DFT results

Crystal; Symmetry; Case; Theory; Remark; Result; expt.
HfMo2N3; P-3m1; -; PBE; -; "density 10.70 g cm⁻³; nearest-neighbor distance averaged over all atoms 2.186 Å; a-axis lattice constant 3.100 Å; lattice parameter c 7.692 Å; avg. NN distance at the Mo site (6 neighbors) 2.201 Å"; -
cubic HfO2; Fm-3m; -; PBE; -; "density 10.66 g cm⁻³; nearest-neighbor distance averaged over all atoms 2.200 Å; a-axis lattice constant 5.081 Å; avg. NN distance at the Hf site (8 neighbors) 2.200 Å"; density = 10.43 g/cm³ (cubic), a = 5.11 Å (cubic)
HfGeO4; C2/m; -; r²SCAN; -; "density 6.816 g cm⁻³; nearest-neighbor distance averaged over all atoms 1.834 Å; lattice constant b 3.858 Å; lattice parameter c 7.138 Å; β (conventional cell) 111.6 degrees; average distance from the Ge site to its first coordination shell 1.975 Å"; -
GeSn8C; Imm2; -; PBE; -; "density 5.598 g cm⁻³; nearest-neighbor distance averaged over all atoms 2.672 Å; a-axis lattice constant 4.379 Å; lattice constant b 4.403 Å; lattice parameter c 31.83 Å; avg. NN distance at the Sn site (4 neighbors) 2.763 Å"; -
CuScBr4; C2/m; -; PBE+D3(BJ); -; "density 4.553 g cm⁻³; nearest-neighbor distance averaged over all atoms 2.631 Å; a-axis lattice constant 12.65 Å; lattice constant b 3.789 Å; lattice parameter c 6.570 Å; β (conventional cell) 97.45 degrees"; -
Ga3O4; Fd-3m; +1.6% uniaxial strain along [001]; PBE; -; "density 5.657 g cm⁻³; nearest-neighbor distance averaged over all atoms 2.046 Å; shortest Ga nearest-neighbour distance 2.044 Å; largest Ga–ligand distance in the first coordination shell 2.073 Å; mean strain normal to the load axis -0.577 %"; -
Mg2OsH6; Fm-3m; -; PBEsol; -; "density 5.625 g cm⁻³; nearest-neighbor distance averaged over all atoms 1.838 Å; a-axis lattice constant 6.613 Å; avg. NN distance at the Mg site (12 neighbors) 2.338 Å"; a = 6.683 Å (K2PtCl6 type, powder, X-ray and neutron diffraction)
MoSiC2; P3m1; -; PBEsol; -; "density 5.373 g cm⁻³; nearest-neighbor distance averaged over all atoms 1.929 Å; a-axis lattice constant 3.097 Å; lattice parameter c 16.53 Å; avg. NN distance at the Mo site (4 neighbors) 2.029 Å"; -
MnFePt3Ni3; P4mm; -; PBEsol; -; "density 14.26 g cm⁻³; nearest-neighbor distance averaged over all atoms 2.542 Å; a-axis lattice constant 3.747 Å; lattice parameter c 7.235 Å; avg. NN distance at the Fe site (12 neighbors) 2.645 Å"; -
AuBiH4; Cmmm; -; r²SCAN+D3(BJ); -; "density 8.975 g cm⁻³; nearest-neighbor distance averaged over all atoms 1.854 Å; a-axis lattice constant 6.556 Å; lattice constant b 7.375 Å; lattice parameter c 3.138 Å; average distance from the H site to its first coordination shell 2.049 Å"; -
Al4ISe2S; Cm; -; PBE; -; "density 2.817 g cm⁻³; nearest-neighbor distance averaged over all atoms 2.488 Å; a-axis lattice constant 11.75 Å; lattice constant b 5.930 Å; lattice parameter c 8.934 Å; β (conventional cell) 126.5 degrees"; -
Sr2PbHfO6; Fm-3m; -; r²SCAN; -; "density 7.546 g cm⁻³; nearest-neighbor distance averaged over all atoms 2.230 Å; a-axis lattice constant 8.331 Å; avg. NN distance at the Hf site (6 neighbors) 2.040 Å"; -
Cs2HgS2; Pbam; -; PBEsol; -; "density 4.872 g cm⁻³; nearest-neighbor distance averaged over all atoms 2.809 Å; a-axis lattice constant 7.916 Å; lattice constant b 10.10 Å; lattice parameter c 4.524 Å; average distance from the S site to its first coordination shell 2.311 Å"; -
Nb4SbAsBi2; Pc; -; PBEsol; -; "density 9.898 g cm⁻³; nearest-neighbor distance averaged over all atoms 2.697 Å; a-axis lattice constant 5.240 Å; lattice constant b 10.43 Å; lattice parameter c 6.593 Å; β (conventional cell) 113.3 degrees"; -
Mg7V; Fm-3m; -; PBE; not the ground state; "density 2.128 g cm⁻³; nearest-neighbor distance averaged over all atoms 3.124 Å; a-axis lattice constant 8.837 Å; avg. NN distance at the V site (12 neighbors) 3.124 Å"; -
RbCr2O6; Fd-3m; -; LDA; -; "density 4.294 g cm⁻³; nearest-neighbor distance averaged over all atoms 1.929 Å; a-axis lattice constant 9.594 Å; avg. NN distance at the Cr site (6 neighbors) 1.794 Å"; -
pyrochlore Cd2Sb2O7; -; -; PBEsol; -; "density 6.993 g cm⁻³; nearest-neighbor distance averaged over all atoms 2.053 Å; a-axis lattice constant 10.33 Å; avg. NN distance at the Sb site (6 neighbors) 1.984 Å"; a = 10.18 Å (cubic, romeite type)
spinel Sc2MnSe4; -; -1.5% uniaxial strain along [001]; PBEsol; -; "density 4.655 g cm⁻³; nearest-neighbor distance averaged over all atoms 2.531 Å; shortest Sc nearest-neighbour distance 2.676 Å; largest Sc–ligand distance in the first coordination shell 2.686 Å; mean strain normal to the load axis 0.626 %"; -
CdO; P42/mnm; -; r²SCAN; -; "density 6.280 g cm⁻³; nearest-neighbor distance averaged over all atoms 2.164 Å; a-axis lattice constant 6.089 Å; lattice parameter c 3.663 Å; avg. NN distance at the Cd site (4 neighbors) 2.197 Å"; CdO (cubic, Fm-3m): density = 8150 kg/m³ (298 K)
InTe; C2/m; -; PBE+D3(BJ); -; "density 6.595 g cm⁻³; nearest-neighbor distance averaged over all atoms 2.880 Å; a-axis lattice constant 12.39 Å; lattice constant b 4.454 Å; lattice parameter c 4.712 Å; β (conventional cell) 110.2 degrees"; InTe (I4/mcm): density = 6.29 g/cm³ (298 K)
wurtzite LiBr; -; -; PBE; -; "density 2.814 g cm⁻³; nearest-neighbor distance averaged over all atoms 2.552 Å; a-axis lattice constant 4.191 Å; lattice parameter c 6.739 Å; avg. NN distance at the Br site (4 neighbors) 2.553 Å"; LiBr (Fm-3m): density = 3.47 g/cm³ (single crystal, 298 K)
Na3BaLuSe4; P-43m; +0.5% uniaxial strain along [001]; PBEsol; -; "density 3.945 g cm⁻³; nearest-neighbor distance averaged over all atoms 2.816 Å; shortest Se nearest-neighbour distance 2.688 Å; largest Se–ligand distance in the first coordination shell 3.067 Å; mean strain normal to the load axis -0.184 %"; -
ordered In0.75Al0.25N; P-43m; -; PBEsol; -; "density 6.306 g cm⁻³; nearest-neighbor distance averaged over all atoms 2.007 Å; a-axis lattice constant 4.828 Å; avg. NN distance at the In site (4 neighbors) 2.154 Å"; -
Zr2Ni; I4/mcm; -; PBEsol; -; "density 7.559 g cm⁻³; nearest-neighbor distance averaged over all atoms 2.673 Å; a-axis lattice constant 6.423 Å; lattice parameter c 5.137 Å; avg. NN distance at the Ni site (10 neighbors) 2.694 Å"; density = 7.234 g/cm³ (single crystal, 293 K), a = 6.483, c = 5.267 Å (CuAl2 (C16) type, 298 K)
Mn7Co; Cmmm; -; PBEsol; -; "density 8.507 g cm⁻³; nearest-neighbor distance averaged over all atoms 2.406 Å; a-axis lattice constant 5.643 Å; lattice constant b 7.830 Å; lattice parameter c 3.918 Å; avg. NN distance at the Mn site (8 neighbors) 2.415 Å"; -
ordered Sn0.25Ge0.75C; R-3m; -; PBE; -; "density 5.794 g cm⁻³; nearest-neighbor distance averaged over all atoms 1.815 Å; a-axis lattice constant 6.684 Å; lattice parameter c 17.09 Å"; -
Al6N5P; P3m1; -; r²SCAN; -; "density 3.108 g cm⁻³; nearest-neighbor distance averaged over all atoms 1.926 Å; a-axis lattice constant 3.207 Å; lattice parameter c 15.77 Å; average distance from the Al site to its first coordination shell 1.923 Å"; -
MnFeCoNi5; Pmmm; -; PBEsol; -; "density 9.003 g cm⁻³; nearest-neighbor distance averaged over all atoms 2.446 Å; a-axis lattice constant 3.536 Å; lattice constant b 4.915 Å; lattice parameter c 4.916 Å; avg. NN distance at the Fe site (12 neighbors) 2.466 Å"; -
LaFe2P2; I4/mmm; -; PBE; -; "density 6.473 g cm⁻³; nearest-neighbor distance averaged over all atoms 2.401 Å; a-axis lattice constant 3.828 Å; lattice parameter c 10.95 Å; avg. NN distance at the P site (4 neighbors) 2.211 Å"; a = 3.838, c = 11.006 Å (295 K)
TiHfNb3Ru5; Pm; -; PBE; -; "density 10.54 g cm⁻³; nearest-neighbor distance averaged over all atoms 2.674 Å; a-axis lattice constant 7.005 Å; lattice constant b 3.122 Å; lattice parameter c 7.289 Å; β (conventional cell) 92.81 degrees"; -
NbReSn2S8; Pmm2; -; PBE+D3(BJ); -; "density 5.278 g cm⁻³; nearest-neighbor distance averaged over all atoms 2.461 Å; a-axis lattice constant 3.377 Å; lattice constant b 11.63 Å; lattice parameter c 6.193 Å; avg. NN distance at the Re site (6 neighbors) 2.398 Å"; -
Ni7Pd; Fm-3m; -; PBEsol; -; "density 9.769 g cm⁻³; nearest-neighbor distance averaged over all atoms 2.496 Å; a-axis lattice constant 7.059 Å; avg. NN distance at the Pd site (12 neighbors) 2.496 Å"; -